1. BaBi2O6 (space group #162), (10-11)-oriented surface, 3.7 Å film: DFT (r2SCAN) E_vac − E_VBM 6.70 eV
2. MgZn3Hf4N8 (space group C2): hybrid DFT (HSE06) median optical excitation energy 7.673 eV, E_mix (ref. ZnHfN2 and MgHfN2, both I-42d) 0.008 meV/atom
3. Rh2Ni (space group #164), (10-10)-oriented surface, 6.8 Å film: MACE-MPA-0 (machine-learned potential) surface energy σ 2.15 J m-2
4. ordered Mg0.125Zn0.875S0.875Te0.125 (space group #1), Bi substituting for Zn (Bi_Zn) (site 3 of 7), 1 in 14: DFT (LDA) (remark: doubtful: it includes the strain energy of another functional's geometry) energy of substitution 2.64 eV
5. ordered In0.875Ga0.125Se, neutral Se on the In site (Se_In) (site 1 of 3) in a sheet, 32-atom cell: hybrid DFT (HSE06) (remark: doubtful) calculated largest energy gap near the Fermi level 1.215 eV
6. Ga8RhSe7 (space group P-3m1), far pair: DFT (r2SCAN) (remark: doubtful: it includes the strain energy of another functional's geometry) pair interaction energy E_int (negative values indicate attraction) -1.151 eV
7. PtPdSi2 (space group #26): PET-MAD-S 1.6 (machine-learned potential) enthalpy of formation -0.61 eV per atom
8. Zn2InAl3O8 (space group P1), Ga substituting for Al (site 3 of 3), 1 in 6: DFT-PBEsol energy of substitution 2.93 eV
9. Y3InO (space group P63/mmc), neutral H interstitial, 30-atom cell, from the pure elements: DFT (r2SCAN) defect formation enthalpy ΔH_f -0.99 eV
10. Ga4Se3Te3 (space group Cm), neutral Ga-on-Te antisite (site 2 of 3), 30-atom cell: hybrid DFT (HSE06) calculated largest energy gap near the Fermi level 1.137 eV, calculated electronic gap between occupied and empty levels 0.000 eV
11. ordered AlP0.125As0.625Sb0.25 (space group #8), neutral Al vacancy defect (v_Al) (site 1 of 8), 32-atom cell, from the pure elements: SevenNet-0 (machine-learned potential) defect formation enthalpy ΔH_f 2.11 eV
12. ordered HfSe1.8Te0.2 (space group #156), Br substituting for Se (Br_Se) (site 1 of 9), 1 in 27: HSE06+D3(BJ) (remark: doubtful: it includes the strain energy of another functional's geometry) energy of substitution 0.08 eV
13. Ru2NiAgAl6 (space group C2), Hg substituting for Al (site 4 of 6), 1 in 18: vdW-DF (remark: doubtful: it includes the strain energy of another functional's geometry) energy of substitution 1.42 eV
14. YRuPdSi2 (space group #119), Zn substituting for Si (Zn_Si), 1 in 10: hybrid DFT (HSE06) electronic density of states near the Fermi level (within about 0.4 eV) 0.299 states/eV per atom
15. Au2In2SnBi (space group #160), neutral Sn on the Bi site (Sn_Bi), 24-atom cell, from the pure elements: DFT (r2SCAN) defect formation enthalpy ΔH_f -0.19 eV
16. h-YInO3, W substituting for In (W_In), 1 in 6: N12 (remark: doubtful: it includes the strain energy of another functional's geometry) energy of substitution 1.20 eV
17. Fe2P2O7, slab cut parallel to the (010) plane, about 12 Å thick, with Cr for the outermost Fe: hybrid DFT (HSE06) magnetic moment 0.73 μB/atom
18. Ba2WO5 (space group #62), Pt substituting for W (Pt_W), 1 in 4: TASK total spin magnetic moment of the cell 2.006 Bohr magnetons, max. atomic spin moment m_s 0.727 Bohr magnetons
19. AuInTe2 (space group #60), neutral In vacancy defect (v_In), 32-atom cell: HSE06+D3(BJ) calculated largest energy gap near the Fermi level 0.224 eV, calculated electronic gap between occupied and empty levels 0.000 eV
20. Nb2IrCo3 (space group #194), (10-10)-oriented surface, 8.2 Å film: MACE-MPA-0 (machine-learned potential) surface energy σ 2.27 J m-2
21. NbO (space group #221), Mn substituting for Nb (Mn_Nb), 1 in 12: hybrid DFT (HSE06) electronic density of states near the Fermi level (within about 0.4 eV) 0.240 states/eV per atom, spin polarization near the Fermi level 12.16 %, total spin magnetic moment of the cell 3.671 Bohr magnetons, max. atomic spin moment m_s 3.983 Bohr magnetons
22. ordered In0.5Al0.5P (space group #8), neutral F interstitial defect (F_i), 36-atom cell: DFT (r2SCAN) max. displacement of host atoms 0.371 Å
23. RuAgCuO4 (space group Imma), neutral Ag vacancy, 28-atom cell: r2SCAN+D3(BJ)-ATM electronic density of states near the Fermi level (within about 0.4 eV) 0.344 states/eV per atom, spin polarization near the Fermi level 10.69 %, total spin magnetic moment of the cell 7.925 Bohr magnetons, max. atomic spin moment m_s 1.521 Bohr magnetons
24. ordered Hf0.4Zr0.6Se2 (space group #12), two-dimensional (2D) nanosheet, 2 layers: r2SCAN+D3(BJ) energy of cleavage 0.39 J m-2
25. Ti3VB4 (space group #8): RPA@r2SCAN enthalpy of formation -0.84 eV per atom
26. MgOsO4 (space group #13): DFT (r2SCAN) volume per atom 10.9 Å^3/atom
27. ordered Ga0.8Al0.2P (space group #160): hybrid DFT (HSE06) calculated largest energy gap near the Fermi level 2.264 eV, calculated electronic gap between occupied and empty levels 2.264 eV
28. ordered Mg0.25Zn0.75S (space group #156), Cl substituting for S (Cl_S) (site 7 of 8), 1 in 24: DFT (r2SCAN) (remark: doubtful) total spin magnetic moment of the cell 0.365 Bohr magnetons, max. atomic spin moment m_s 0.011 Bohr magnetons
29. ScCuOS (space group R-3m), N substituting for O, 1 in 8: DFT (r2SCAN) calculated largest energy gap near the Fermi level 1.309 eV, calculated electronic gap between occupied and empty levels 0.000 eV
30. InTe (space group #166): r2SCAN+D3(BJ) calculated band gap 0.65 eV [experiment: InTe (tetragonal TlSe-type, I4/mcm): band gap = 0.4 eV (77 K, scanning tunnelling spectroscopy)]
31. ZnBi2F8 (space group #12), (010)-oriented surface, 3.7 Å film: DFT-PBEsol E_vac − E_VBM 7.54 eV
32. BaAlAsPO8 (space group P3m1): optB88-vdW (remark: doubtful: it includes the strain energy of another functional's geometry) E_mix (ref. BaAlP2O8 and BaAlAs2O8, both P-3m1) 14.34 meV/atom